Simulation summary

## MoSe2Te2W (P-6m2, #187), +2.4% biaxial strain in the (0001) plane, other dimensions held
GGA-PBE results
remark: doubtful: it includes the strain energy of another functional's geometry
strain energy: -23.00 meV/atom

## Ag2Li (Fd-3m, #227)
GGA-PBE results
DOS within ~0.2 eV of EF: 0.324 states/eV per atom
polycrystalline shear modulus in the Voigt-Reuss-Hill approximation: 23.12 GPa
VRH-averaged elastic modulus E: 60.67 GPa
elastic stiffness coefficient c11: 71.78 GPa
elastic stiffness coefficient c12: 44.71 GPa
elastic stiffness coefficient c44: 33.10 GPa

## cubic GaMn3 (Fm-3m, #225), +1.5% uniaxial strain along [110]
GGA-PBEsol results
average volume per atom: 12 A^3/atom

## Si2C3 (I-4m2), -2.4% uniaxial strain along [001]
LAK results
strain energy: 7.995 meV/atom
tension-positive uniaxial stress: -10.86 GPa

## IrCo2Ni (P4/mmm)
GGA-PBE results
magnetic moment per atom: 1.0 μ_B/atom

## O8Ru3W (Cmmm, #65)
GGA-PBEsol results
remark: doubtful: it includes the strain energy of another functional's geometry
ΔEf: -1.4 eV atom⁻¹

## AsPTa2 (Imm2, #44), -2% biaxial strain in the (001) plane
r²SCAN results
lattice parameter a: 3.298 Å
lattice constant b: 3.334 Å
lattice constant c: 11.81 Å
density ρ: 11.97 g/cm3
average nearest-neighbor distance: 2.532 Å
shortest P–neighbor distance in the first coordination shell: 2.514 Å

## Pb2SeTe (Pm, #6), -3% biaxial strain in the (010) plane
GGA-PBE results
remark: doubtful
strain energy: 14.49 meV/atom

## TaNbN2 (Ama2), +0.8% biaxial strain in the (100) plane
GGA-PBE results
average volume per atom: 11 A^3/atom

## AlAs2Ga (P3m1, #156)
PET-OMat-S (machine-learned potential) results
average volume per atom: 24 A^3/atom

## CuNaO4Sc2 (C2/m, #12)
GGA-PBE results
electron effective mass: 0.65 m_e

## B2NP (R3m, #160), +1.6% biaxial strain in the (11-20) plane
B3LYP results
calculated electronic band gap: 1.6 eV

## alpha-quartz-type carbon dioxide
r²SCAN results
average volume per atom: 7 A^3/atom
measured: CO2 (Pa-3): volume = 14.82 Å³/atom (150 K, diffraction)

## CoNi3Si2 (P-3m1, #164)
SCAN results
remark: doubtful: it includes the strain energy of another functional's geometry
ΔEf: -0.5 eV atom⁻¹

## wurtzite aluminum antimonide (P63mc, #186), +1.5% biaxial strain in the (0001) plane, other dimensions held
PBE0 results
calculated smallest direct gap: 2.051 eV
measured: unstrained AlSb (sphalerite, F-43m): smallest direct gap = 2.38 eV

## GeSb4Se8Sn (Cm, #8)
GGA-PBEsol results
average volume per atom: 27 A^3/atom